DFT results

| Formula | Symmetry | Case | Functional | Remark | Result | measured |
|---|---|---|---|---|---|---|
| CdSnO$_2$ (cadmium tin oxide) | No. 99 | - | PBE+D3 | - | hole effective mass m$_h$* harmonically averaged over directions 0.759 m0 | - |
| MnFePd$_6$ intermetallic | No. 123 | -0.75% biaxial strain in the (001) plane | PET-OMat-S (machine-learned potential) | - | ΔE vs. the undeformed cell 0.882 meV per atom; average in-plane normal stress (+ tensile, − compressive) -1.298 GPa | - |
| Fe$_2$CoCu intermetallic | No. 65 | - | EAM (force field) | - | mean atomic volume 11.7 Å³/atom | - |
| Li$_2$BaTa$_2$O$_7$ (lithium barium tantalum oxide) | No. 139 | - | PBEsol | - | electron band mass 0.42 m0 | - |
| Si$_6$GeSn$_5$ | No. 8 | +4.5% shear strain between [010] and [001] | LDA | - | ΔE vs. the undeformed cell 4.208 meV per atom; tangential stress 1.133 GPa | - |
| I$_2$O$_5$ | No. 14 | +1.5% biaxial strain in the (010) plane | r2SCAN | - | mean atomic volume 16.0 Å³/atom | - |
| V$_5$TaC$_4$Si$_2$ | No. 164 | - | LDA | - | mean atomic volume 10.6 Å³/atom | - |
| Pt4SiGe3 | Pm | +3% biaxial strain in the (001) plane, other dimensions held | optB88-vdW | - | density of electronic states g(E) within roughly 0.2 eV on either side of the Fermi level 0.300 states/eV per atom; ΔE vs. the undeformed cell 26.42 meV per atom; average in-plane normal stress (+ tensile, − compressive) 7.667 GPa | - |
| CrFeO$_3$ (chromium iron oxide) | No. 148 | - | PBE | - | lattice parameter a 5.028 angstrom; c lattice constant 13.73 angstrom; calculated density 5.166 g/cm^3; average nearest-neighbor distance 1.941 angstrom | CrFeO3 (R-3c): density 5 g/cm³ |
| ordered Hg$_{0.5}$Zn$_{0.5}$Br$_2$ | - | 2D form, on the lattice of CdZnBr4 | PBEsol | - | electron affinity (EA) 4.60 eV | - |
| ZrSiC$_2$ | No. 160 | - | PET-OMat-S (machine-learned potential) | - | bulk modulus K 153 GPa | - |
| Co$_2$RuNi intermetallic | No. 187 | - | MACE-MPA-0 (machine-learned potential) | not the ground state | formation energy per atom 0.13 eV atom⁻¹ | - |
| rutile-type FeF$_2$ | - | - | PBE | - | calculated density 4.158 g/cm^3; average nearest-neighbor distance 1.995 angstrom; lattice parameter a 4.727 angstrom; c lattice constant 3.355 angstrom; Fe-site bond length averaged over the 6 nearest neighbours 2.099 angstrom | density 4.28 g/cm³ (rutile), a = 4.69, c = 3.309 Å (tetragonal) |
| Ta2Ni2Ga | P4/mbm | - | PBE | - | formation energy per atom -0.24 eV atom⁻¹ | - |
| Zr$_3$TaAl$_2$C$_2$ (zirconium tantalum aluminum carbide) | No. 156 | -0.75% uniaxial strain along [0001] | r2SCAN | - | strain averaged over the two transverse directions 0.202 % | - |
| Pb2SbVO6 | Amm2 | - | LDA | - | computed bandgap 0.00 eV | - |
| ordered Hf$_{0.25}$Ti$_{0.75}$ | No. 187 | - | PBEsol | - | formation energy per atom 0.04 eV atom⁻¹ | - |
| ordered Mg$_{0.5}$Zn$_{0.5}$Te | No. 156 | - | PBE | - | formation energy per atom -0.65 eV atom⁻¹ | - |
| TaLaN$_2$F$_2$ | No. 36 | +3.38% shear strain between [001] and [010] | LAK | - | computed smallest direct gap 3.149 eV | - |
| antiperovskite GaMn$_3$C | - | spins alternating (111) planes | PBEsol | - | mean atomic volume 10.7 Å³/atom | GaMn3C (Pm-3m): volume 11.83 Å³/atom (diffraction) |
| ordered Hf$_{0.5}$Zr$_{0.5}$C | No. 166 | -2% biaxial strain in the (0001) plane | PBE | - | softest optical mode frequency at q = 0 (negative if unstable) 164.2 cm-1 | - |
| GeWO$_5$ | No. 107 | at 8 GPa | PBE | doubtful | electron band mass 1.07 m0 | - |
| Fe$_3$Co$_4$Ni$_2$Si$_3$ (iron cobalt nickel silicide) | No. 164 | -2% biaxial strain in the (0001) plane | PBE | - | lattice parameter a 3.894 angstrom; c lattice constant 9.979 angstrom; calculated density 7.667 g/cm^3; average nearest-neighbor distance 2.374 angstrom; distance from silicon to the closest atom in its first coordination shell 2.358 angstrom; longest Si bond length in the first coordination shell 2.820 angstrom | - |
| IrCaS$_2$O | No. 63 | - | PBEsol | - | mean atomic volume 15.8 Å³/atom | - |